DFT results

We ran LDA on monoclinic InAl3Ga2Se5S in Cm, No. 8 (remark: doubtful) and found that its conduction-band effective mass is 0.38 mₑ. When the point defect Ag(Au) in cubic HfAuIn in F-43m, No. 216 (substitution level 1/16) is calculated with r2SCAN, the theoretical max. energy gap near EF is 0.451 eV and the theoretical energy gap between occupied and unoccupied states is 0.451 eV. When the (010) surface of Ga4BNP4 in Cm (5.4 Å film) is calculated with r2SCAN, the electron affinity is 4.92 eV. When the point defect Sn(As) in rhombohedral Na3AsSe3 in R3c, No. 161 (substitution level 1/4) is calculated with r2SCAN, the total spin magnetic moment of the cell is 0.999 Bohr magnetons and the maximum atom-resolved spin moment is 0.232 Bohr magnetons. When the point defect Mn(Cu)^{0} in tetragonal MnCuZn6 in P4/mmm, No. 123 (32-atom host supercell) is calculated with r2SCAN, the average outward breathing displacement of the defect's nearest neighbours is 0.026 Å and the maximum displacement of a host atom from its unrelaxed position is 0.067 Å. We ran HSE06 on a neutral La vacancy (3-fold site) in La8Ge5Sn in I-4 (28-atom cell, from the pure elements) (remark: doubtful: it includes the strain energy of another functional's geometry) and found that its defect formation enthalpy ΔHf is 4.03 eV. When a sheet of tetragonal In2PbF4 in I4/mmm, No. 139 (number of layers: 2) is calculated with HSE06, the theoretical minimum direct band gap is 2.436 eV. We ran rev-vdW-DF2 on triclinic Mg3Al2Pb10S15 in P1, No. 1 (small pair separation) (remark: doubtful: it includes the strain energy of another functional's geometry) and found that its pair interaction energy (negative = attractive) is -0.397 eV. We ran TM on the (110) surface of tetragonal V3Au2 in I4/mmm, No. 139 (8.6 Å thick) and found that its electronic density of states near the Fermi level (within about 0.2 eV) is 0.792 states/eV per atom. When the point defect Sb(Ge) in cubic TiMnCoGe in F-43m, No. 216 (substitution level 1/8) is calculated with r2SCAN, the lattice parameter a is 5.805 Å, the average bond length at the dopant site (8 nearest neighbors) is 2.557 Å and the lattice volume change on a per-atom basis is 1.725 %. We ran vdW-DF-cx on the (100) surface of Sc2Cr2CSi2 in C2/m (12.7 Å film) and found that its total magnetic moment per atom is 0.27 μB/atom. When monoclinic TiCr2Te2S4 in Cm, No. 8 is calculated with rVV10, the E_f is -0.74 eV atom⁻¹. We ran PBEsol on orthorhombic HfNbTi2O8 in Cmmm, No. 65 (remark: without LO-TO splitting) and found that its maximum zone-center phonon frequency (no LO-TO splitting) is 711 cm-1. We ran OFR2 on the point defect Ta(Ti) in tetragonal TiNb2Ru3 in P4/mmm, No. 123 (substitution level 1/4) and found that its electronic density of states near the Fermi level (within about 0.4 eV) is 0.925 states/eV per atom. When the (001) surface of orthorhombic Zn2NI in Pnma, No. 62 (11.8 Å thick) is calculated with PBEsol, the theoretical minimum direct band gap is 2.004 eV. When tetragonal La3ZnIn2 in P4/mmm, No. 123 is calculated with MS-B86bl (remark: doubtful: it includes the strain energy of another functional's geometry), the E_f is -0.49 eV atom⁻¹. We ran r2SCAN+D4 on the point defect V(Li)^{0} in hexagonal LiBaP in P-6m2, No. 187 (54-atom simulation cell, with respect to the elemental phases) and found that its defect formation enthalpy ΔHf is 1.82 eV. We ran r2SCAN+SOC on the (110) surface of tetragonal Cr3Si4 in I4/mmm, No. 139 (4.3 Å thick) and found that its specific surface energy is 1.74 J m⁻². When MgZnGeO4 in Cm is calculated with SevenNet-0+D3(BJ) (machine-learned potential), the Hill shear modulus is 27.36 GPa, the aggregate Young's modulus Y (VRH) is 74.99 GPa, the highest Γ-point phonon frequency of the simulation cell is 934.2 cm-1, the polycrystalline Poisson's ratio ν (Hill average) is 0.371, the polycrystalline longitudinal sound velocity is 5.461 km/s and the polycrystalline transverse sound velocity is 2.476 km/s. We ran r2SCAN+D3(BJ) on Re substituting for Ru in Ba3LaRu2O9 in P63/mmc (1 in 4) and found that its total spin magnetic moment of the cell is 4.942 Bohr magnetons and its maximum atom-resolved spin moment is 1.022 Bohr magnetons. When Na substituting for Hf in HfTiAl2 in P4/mmm (1 in 8) is calculated with r2SCAN, the lattice parameter a is 4.110 Å, the c-axis length is 4.130 Å, the average bond length at the dopant site (12 nearest neighbors) is 2.934 Å and the lattice volume change on a per-atom basis is 0.437 %. We ran HISS on the (11-20) surface of trigonal KNaPH in P3m1, No. 156 (14.9 Å thick) and found that its electron affinity is 1.53 eV. We ran rev-vdW-DF2 on the point defect V(Y)^{0} in tetragonal YPt5As in P4/mmm, No. 123 (28-atom simulation cell, with respect to the elemental phases) (remark: doubtful: it includes the strain energy of another functional's geometry) and found that its defect formation enthalpy ΔHf is 5.50 eV. When the point defect Ca(i)^{0} in orthorhombic Ba3CaTe4 in Cmmm, No. 65 (32-atom simulation cell, with respect to the elemental phases) is calculated with r2SCAN+D3(BJ)-ATM (remark: doubtful: it includes the strain energy of another functional's geometry), the defect formation enthalpy ΔHf is 1.91 eV. We ran HSE06 on the (100) surface of tetragonal Mg2SnSiAs4 in I-4, No. 82 (15.0 Å thick) and found that its specific surface energy is 0.81 J m⁻². When the point defect Ge(Si) (site 2 of 2) in 4H-SiC (substitution level 1/16) is calculated with RS-DDH, the theoretical max. energy gap near EF is 3.218 eV and the theoretical energy gap between occupied and unoccupied states is 3.218 eV. In experiments on undoped SiC (4H, P63mc), the band gap is 3.26 eV (indirect). We ran HSE06 on the (100) surface of ZrNbSb in Pnma (11.0 Å film) (remark: doubtful: it includes the strain energy of another functional's geometry) and found that its specific surface energy is 2.30 J m⁻². When tetragonal CoB in I4_1/amd, No. 141 is calculated with PBEsol, the mean atomic volume is 7.6 Å3/atom. In experiments on CoB (Pnma), the volume is 7.86 Å³/atom (diffraction). We ran LDA on the (10-10) surface of CoGa2Al6 in P-62m (5.9 Å film) and found that its electronic density of states near the Fermi level (within about 0.2 eV) is 0.534 states/eV per atom. We ran PBEsol+DMFT on orthorhombic Ti4Fe2As3 in Amm2, No. 38 and found that its largest long-lived d-shell local moment in the paramagnetic state is 1.154 Bohr magnetons, its highest instantaneous on-site magnetic moment of the d electrons is 1.998 Bohr magnetons and its mass enhancement m*/m is 2.506. We ran HISS on triclinic WSi5C5N in P1, No. 1 (intermediate pair configuration) and found that its electronic density of states near the Fermi level (within about 0.4 eV) is 0.214 states/eV per atom. We ran PBEsol on tetragonal FeRh4 in I4/mmm, No. 139 (remark: not the ground state) and found that its total magnetic moment per atom is 0.48 μB/atom.